Calculated properties

Q: What does PBE0@PBE give for a (100)-oriented film of BaHCl (about 9 Å thick)?
A: The calculated smallest direct gap is 5.450 eV.

Q: What does DFT (PBEsol) give for a neutral tellurium-on-cadmium antisite (site 4 of 4) in HgCd7Se6Te2 (No. 38) (32-atom cell)?
A: The average outward displacement of the defect's nearest neighbors is 0.165 Å and the largest host-atom relaxation distance is 0.290 Å.

Q: What does PET-MAD-S 1.6 (machine-learned potential) give for La3Ag4Sn4 (Immm)?
A: The heat of formation is -0.64 eV atom⁻¹.

Q: What does HSE06@PBE give for a (10-10) slab of indium aluminum oxide InAlO3 (No. 194) (5.6 Å film)?
A: The ionisation energy is 7.29 eV.

Q: What does DFT (PBEsol) give for a (110) slab of platinum copper oxide PtCuO2 (No. 53) (6.6 Å film)?
A: The electron work function is 5.12 eV.

Q: What does revPBE+D3(BJ) give for rock-salt MgO?
A: The bulk modulus is 155 GPa.
Measurements on it find a bulk modulus of 160 GPa (periclase, single crystal, 298 K, adiabatic).

Task: estimate the DFT-LDA result for the (11-20) surface of SnSiGe2 (P3m1) (6.1 Å film, hydrogen-capped).
Answer: calculated E_gap 1.76 eV

Q: What does PW91 give for an indium substitutional on nickel in hexagonal NiSe (1 in 16) (remark: doubtful: it includes the strain energy of another functional's geometry)?
A: The substitution energy is 0.66 eV.

Task: estimate the r2SCAN+D3(BJ) result for an atomically thin sheet of GaGeTe (No. 166) (2 layers).
Answer: CBM depth below vacuum 4.05 eV

Q: What does SevenNet-0 (machine-learned potential) give for the (11-20) surface of NaLuS2 (R-3m) (5.8 Å film)?
A: The surface energy γ is 0.93 J/m².

Q: What does HSE06 hybrid DFT give for the (110) surface of zinc-blende BP (F-43m) (14.4 Å film)?
A: The calculated smallest direct gap is 2.174 eV.
In experiments on BP (F-43m), the smallest direct gap is 4.25 eV (film, photo- and electroreflectance).

Task: estimate the MACE-MPA-0 (machine-learned potential) result for CsCl-type CsI.
Answer: average volume per atom 51.2 A^3/atom
In the lab, it shows a volume of 47.62 Å³/atom (diffraction).

Q: What does HSE06 hybrid DFT give for an atomically thin sheet of manganese nickel chloride MnNiCl4?
A: The calculated ε(lowest unoccupied) − ε(highest occupied) is 3.490 eV and the max. atomic spin moment ms is 4.549 μ_B.

Q: What does DFT (PBEsol) give for a (10-10) slab of CoNi2Al3 intermetallic (No. 164) (17.5 Å film)?
A: The electron work function is 4.48 eV.

Task: estimate the r2SCAN meta-GGA result for Cd3Se2S (No. 9).
Answer: electron band mass 0.11 m_e

Q: What does DFT (PBE) give for the (11-20) surface of MgPtO2 (R-3m) (7.4 Å film)?
A: The nearest-neighbor distance averaged over all atoms is 1.955 Å, the separation of the film's two opposite outermost atomic planes is 5.975 Å and the closest atom–atom distance is 1.916 Å.

Q: What does MACE-MPA-0 (machine-learned potential) give for NbWGe2Si2 (Amm2)?
A: The Voigt–Reuss–Hill shear modulus is 132.3 GPa, the E_VRH is 320.5 GPa, the Poisson's ratio (Hill) is 0.211, the polycrystalline longitudinal sound velocity is 6.375 km/s, the speed of sound (shear waves, polycrystal) is 3.858 km/s and the elastic Debye temperature θD is 516.1 K.

Q: What does optB86b-vdW give for a (110) slab of aluminum antimonide AlSb (No. 216) (17.5 Å film) (remark: doubtful: it includes the strain energy of another functional's geometry)?
A: The surface energy γ is 0.72 J/m².

Q: What does DFT (PBE) give for a (110) slab of zinc-blende GaSb (11.0 Å film)?
A: The surface energy γ is 0.45 J/m².

Task: estimate the DFT (PBEsol) result for the (010) surface of BaGa2As2 (P21/c) (19.7 Å film).
Answer: CBM depth below vacuum 2.69 eV

Task: estimate the DFT (PBEsol) result for a (010) slab of GeSi3C3Sn (No. 8) (10.3 Å film).
Answer: nearest-neighbor distance averaged over all atoms 1.958 Å, separation of the film's two opposite outermost atomic planes 9.237 Å and closest atom–atom distance 1.788 Å

Task: estimate the PBE+D3(BJ) result for Ti substituting for Hf in 1T-HfS2 (P-3m1) (1 in 9).
Answer: unit cell dimension a 3.583 Å, lattice parameter c 5.737 Å, ⟨dNN⟩ (dopant site, 6-fold coordination) 2.453 Å and per-atom volume change ΔV/V0 -1.786 %

Task: estimate the DFT (PBE) result for a (001) slab of rutile-type RuO2 (20.1 Å film).
Answer: density of states within about 0.2 eV of the Fermi energy 0.516 states/eV per atom

Task: estimate the r2SCAN meta-GGA result for hcp Hf.
Answer: density of states within about 0.2 eV of the Fermi energy 0.646 states/eV per atom and mean Fermi velocity ⟨vF⟩ 4.664 10⁵ m/s